First-principles data

Formula  Space group  System  Method  Remark  Cell volume per atom [Å^3/atom]  measured
ScAu2Sn  No. 139  -  PET-OMAD-S (machine-learned potential)  doubtful  19.1  -
K2TlCl3  No. 71  biaxially strained by +1% in the (100) plane  hybrid DFT (HSE06)  -  33.2  -
VB2  R-3m  -  mBEEF  -  8.2  VB2 (P6/mmm): volume = 7.82 Å³/atom (diffraction)
NaIn2I3  Immm  -  DFT (r2SCAN)  -  39.8  -